crystal  symmetry  case  method  remark  result  experiment
Al4Ni3Pt  I4/mmm, No. 139  (100) facet, 10.3 Å thick  DFT (r2SCAN)  -  average nearest-neighbour interatomic distance 2.463 angstrom; film thickness measured between the outermost atomic centers 8.405 angstrom; shortest interatomic contact 2.371 angstrom  -
MoTaS3Te  Pm, No. 6  -  DFT (r2SCAN)  -  mean density of states in a window of roughly ±0.4 eV centred on EF 0.322 states/eV per atom  -
Al3Ga4As4Sb3  P1, No. 1  Ge on the As site (site 3 of 4), sublattice concentration 1/8  r²SCAN+D3(BJ)+SOC  doubtful: it includes the strain energy of another functional's geometry  substitution energy E_sub 1.30 eV  -
TeO3  R-3c  -  r²SCAN+D4  -  V/N 11.4 Å³/atom  volume 11.27 Å³/atom (diffraction)